Computed values

DFT (r2SCAN) predicts that cubic hafnium(IV) nitride has a bulk modulus of 217 GPa. In the lab, it shows a bulk modulus of 227 GPa (cubic (c-Hf3N4)).

DFT (PBEsol) gives SnGa3Pd4 (space group P2_1) a bulk modulus of 142 GPa.

DFT (r2SCAN) gives Sr2LaW2N6 (space group I4/mmm) a bulk modulus of 156 GPa.

r²SCAN+rVV10 gives GaZnMg2AgTe5 (space group C222_1) a bulk modulus of 45 GPa.

r²SCAN+U gives Ba4Ni3CrP8O28 (space group P1) a bulk modulus of 55 GPa.

r²SCAN+U gives UCoSrBaO6 (space group P2_1) a bulk modulus of 122 GPa.

r²SCAN+rVV10 predicts that HgCs3Cl5 (space group I4/mcm) has a bulk modulus of 16 GPa.

DFT (r2SCAN) gives Co8Al7 (space group P4/m) a bulk modulus of 183 GPa.

r²SCAN+rVV10 predicts that aluminum arsenate (space group I4_1md) has a bulk modulus of 239 GPa. When AlAsO4 (low-quartz type, P3121) is measured, the bulk modulus is 36 GPa (single crystal, single-crystal X-ray diffraction in diamond-anvil cell).

DFT (r2SCAN) gives ReLa2H6 (space group Fm-3m) a bulk modulus of 77 GPa.

DFT (r2SCAN) gives TlPbSbO6 (space group P312) a bulk modulus of 135 GPa.

DFT (r2SCAN) predicts that Ir2CaSi2 (space group I4/mmm) has a bulk modulus of 152 GPa.

DFT (r2SCAN) gives Ni2Cu14Te15 (space group Pm) a bulk modulus of 13 GPa.

r²SCAN+rVV10 gives Mg7Zn8AlOF31 (space group Cmm2) a bulk modulus of 117 GPa.

r²SCAN+rVV10 predicts that Hf2Ga2MgSe8 (space group P-3m1) has a bulk modulus of 35 GPa.

DFT (r2SCAN) gives CsLaPd4Si4 (space group P4/mmm) a bulk modulus of 45 GPa.